Computed values

formula  space group  system  measured  theory  calculated VBM–CBM gap [eV]
TiNiGe  Pnma  at 6 GPa  -  DFT (PBE)  0.00
CsAsF6  R-3  -  -  PBE0@PBE  9.13
HfZrSe₂Te₂  Pm, #6  under uniaxial strain of -0.8% in the [001] direction  -  DFT-LDA  0.00
alpha-TiPt  -  -  -  WC  0.00
BaSrIn2O5  Cc  +0.5% uniaxial strain along [100]  -  PBEsol+D3  0.99
PtCrO₂  C2/m, #12  under uniaxial strain of +1.2% in the [001] direction  -  DFT (PBEsol)  0.00
Mn6NiAlC2  P4/mmm  -  -  DFT (PBEsol)  0.00
Sr₄HfO₆  R-3c, #167  -  -  DFT (PBE)  3.79
Ni₃Pt₂Mn  P4/mmm, #123  -  -  LAK  0.00
paraelectric LiNbO₃  -  under an applied pressure of 5 GPa  LiNbO3 (R3c) at ambient pressure: optical gap = 3.68 eV (direct, stoichiometric composition)  HSE06@PBE  4.61
HfSnS₄  P3m1, #156  -  -  GW (G₀W₀@PBE)  2.02
ordered In₀.₅Ga₀.₅N  R3m, #160  -  In0.5Ga0.5N (alloy, wurtzite, P63mc): band gap = 1.75 eV (film, 295 K, optical absorption)  HSE06 hybrid DFT  1.11
HfZrGe2Se8  C222  at 4 GPa  -  DFT (PBE)  0.00
SnNCl  P3m1  -1% uniaxial strain along [1-100]  -  HSE06@PBE  1.95
Mg₂Zr₃O₈  P6₃mc, #186  -  -  RPBE  4.13
RbSrLaTeO₆  F-43m, #216  -  -  HSE06@PBE  4.92
ordered Mg₀.₅Zn₀.₅O  R3m, #160  (0001)-plane biaxial strain: -1.2%  Mg0.5Zn0.5O (alloy, P63mc): band gap = 4.5 eV (film)  PBE0@PBE  4.22
Ag₃Al  Pmmn, #59  -  -  DFT (PBEsol)  0.00
orthorhombic-II HfO₂  -  (100) plane strained biaxially by -2.25%, remaining dimensions unchanged  HfO2 (phase not stated): band gap = 6.0 eV (gate dielectric)  r2SCAN meta-GGA  3.79
ordered Al₀.₂₅Ga₀.₇₅N  P3m1, #156  -2.25% axial strain along [11-20] at fixed cross-section  Al0.25Ga0.75N (alloy): optical gap = 4.2 eV (film, nanostructure, 10 K, approximate absorption edge, waveguide layer in GaN quantum dot heterostructure, photoluminescence excitation)  HSE06@PBE  3.71
W₃S₅Se  Cm, #8  (001) plane strained biaxially by +3%, remaining dimensions unchanged  -  HSE06@PBE  1.10
YScIn₂Al₂N₆  P3m1, #156  -  -  DFT (PBE)  1.49
orthorhombic FeB₄  -  (010)-plane biaxial strain: -1.5%  unstrained FeB4 (Pnnm): band gap = 0 eV (a metal, no gap)  vdW-DF-C09  0.00
Cu2ZnSnS4  I-42m  +1.6% uniaxial strain along [001]  -  r2SCAN meta-GGA  0.36
La₂MnHfO₆  P4/mmm, #123  -  -  PBE+U  0.00
wurtzite AlN  P6₃mc, #186  under uniaxial strain of -4.5% in the [11-20] direction  unstrained AlN (adamantine, P63mc): band gap = 6.2 eV (300 K)  HSE06@PBE  5.50
ordered Hf₀.₅Ti₀.₅Se₂  P-3m1, #164  fixed HfTiS₄ cell  -  PBE+D3(BJ)  0.00
wurtzite MgTe  P6₃mc, #186  -  band gap = 3.49 eV (β, wurtzite, direct)  GW (G₀W₀@PBEsol)  3.69
Au₂InGaO₄  C2/m, #12  under uniaxial strain of -1% in the [001] direction  -  LAK  0.41
YLuO₃  P6₃/mmc, #194  -  -  PBE0@PBE  5.85
Cu₂S  F-43m, #216  -  Cu2S (P21/c): band gap = 1.2 eV (p-type)  r2SCAN meta-GGA  0.00
InGaAlN3  P3m1  -2.25% biaxial strain in the (0001) plane  -  DFT-LDA  0.70